Simulation summary

Cr2P (P-62m) / r2SCAN with spin–orbit coupling / magnetocrystalline anisotropy coefficient: 0.44 MJ/m³ / magnetocrystalline energy: 0.054 meV per magnetic atom / anisotropy field: 4.0 T / magnetic hardness parameter: 2.67 / theoretical maximum energy product: 15 kJ/m³ / spin part of the magnetisation: 0.28 T
monoclinic C6H8N2O6 (C2/c) / r2SCAN+rVV10 / mean atomic volume: 8.6 A^3/atom; vs experiment: volume 9.18 Å³/atom (123 K, diffraction)
NaFeHfS3 (P-1) / DFT (r2SCAN) / SOC-corrected cohesive energy: 4.78 eV per atom
orthorhombic Mg2O4Tc (Imm2) / DFT (r2SCAN) / occupation n_4d per Tc atom: 4.8 / VBM-referenced center of mass of the occupied Tc 4d partial DOS: -3.69 eV / occupation n_2p per O atom: 5.2 / VBM-referenced center of mass of the occupied O 2p partial DOS: -3.88 eV
monoclinic Al2Mg3Zn4 (C2/m) / DFT (r2SCAN) / partial DOS of Zn 3d states at EF per eV and Zn atom: 0.010 / partial DOS of Al 3p states at EF per eV and Al atom: 0.50
orthorhombic Ba5Bi2Sb (Pbam) / r2SCAN+rVV10 / plasma frequency: 0.74 eV / RMS Fermi velocity: 3.23 ×10⁵ m/s / figure of merit ρ0λ: 304 ×10⁻¹⁶ Ω m² / plasma frequency along the direction where it is lowest: 0.45 eV / max. plasma freq.: 0.95 eV / ρλ along the most favorable axis: 210 ×10⁻¹⁶ Ω m²
FePd (Pmma) / hybrid DFT (HSE06) / calculated energy gap: 0.00 eV
rhombohedral AuRb5Sb2 (R-3m), 121Sb Mössbauer spectroscopy / r2SCAN+rVV10 / Sb isomer shift δ (vs. InSb): 0.99 mm/s / eQV_zz(Sb): -4.99 mm/s / zz component of the Sb electric-field-gradient tensor in its principal axis system: 11.4 ×10²¹ V/m² / Sb-site field-gradient asymmetry parameter: 0.00
orthorhombic Am2CuFrS4 (Cmcm) / r2SCAN+rVV10 / mean atomic volume: 25.3 A^3/atom
orthorhombic O3Rb2Sn (Cmcm) / DFT (r2SCAN) / E_hull: 0.0 meV atom⁻¹ / cohesive energy of the solid: 3.97 eV per atom / crystal density: 4.88 g/cc / E_form (SOC): -1.753 eV per atom
monoclinic CoGeS (P21) / DFT (r2SCAN) / average Bader volume of Co: 10.7 Å3 / average Bader volume of Ge: 15.4 Å3 / average Bader volume of S: 16.8 Å3
monoclinic C10H5F5Fe (P21/m) / r2SCAN+rVV10 / average Bader volume of Fe: 10.3 Å3 / average Bader volume of C: 8.9 Å3 / average Bader volume of H: 6.9 Å3 / average Bader volume of F: 15.7 Å3